Calculated properties

SrBO3 (P1) by PBEsol (remark: without LO-TO splitting) → ω_max(Γ) 1419 cm^-1
NbSi4C5 (P3m1) by PBEsol (remark: without LO-TO splitting) → ω_max(Γ) 857 cm^-1
Ba2CN2Br2 (C2/m), -1.5% equibiaxial strain in (001), other strain components zero by r2SCAN (remark: without LO-TO splitting) → ω_max(Γ) 2015 cm^-1
V4WRu (Cmmm), -3% biaxial strain in the (001) plane, other dimensions held by PET-MAD-S 1.6 (machine-learned potential) (remark: without LO-TO splitting) → ω_max(Γ) 349 cm^-1
2H-silicon carbide (P6_3mc), +1.5% shear, axes [1-100] and [0001] by PBEsol (remark: without LO-TO splitting) → ω_max(Γ) 826 cm^-1 [experiment: unstrained SiC (3-layer polytype, F-43m): highest zone-centre phonon 795 cm⁻¹ (Raman)]
InHfSe (P4/nmm) by MACE-MPA-0 (machine-learned potential) (remark: without LO-TO splitting) → ω_max(Γ) 194 cm^-1
SnZr2Se6 (P-3m1) by rVV10 (remark: without LO-TO splitting) → ω_max(Γ) 242 cm^-1
PdPtSi4 (P4/mmm), at 10 GPa by PBEsol (remark: without LO-TO splitting) → ω_max(Γ) 450 cm^-1
ZnBaH2O2At2 (Cm) by HSE06 (remark: without LO-TO splitting) → ω_max(Γ) 3796 cm^-1
M-yttrium tantalate, uniaxial [100] strain of +1% by HSE06 (remark: without LO-TO splitting) → ω_max(Γ) 827 cm^-1 [experiment: unstrained YTaO4 (C2/c): highest zone-centre phonon 825 cm⁻¹ (powder, Raman at room temperature)]
CuPd2Fe (P4/mmm), uniaxial [001] strain of +0.75% by MACE-MPA-0 (machine-learned potential) (remark: without LO-TO splitting) → ω_max(Γ) 225 cm^-1
Mg4S2SeTe (I-42m) by r2SCAN (remark: without LO-TO splitting) → ω_max(Γ) 318 cm^-1
rhodium(III) bromide (C2/m) by rVV10 (remark: without LO-TO splitting) → ω_max(Γ) 238 cm^-1
magnesium selenide (R3m), uniaxial [1-100] strain of -1.6% by r2SCAN (remark: doubtful: differences from other cells or methods may come from unequal k-meshes, smearings or other settings; without LO-TO splitting) → ω_max(Γ) 315 cm^-1
ZnCdMgS3 (R3m) by r2SCAN (remark: without LO-TO splitting) → ω_max(Γ) 365 cm^-1
AgInCl4 (I-4), at 3 GPa by PBEsol (remark: without LO-TO splitting) → ω_max(Γ) 321 cm^-1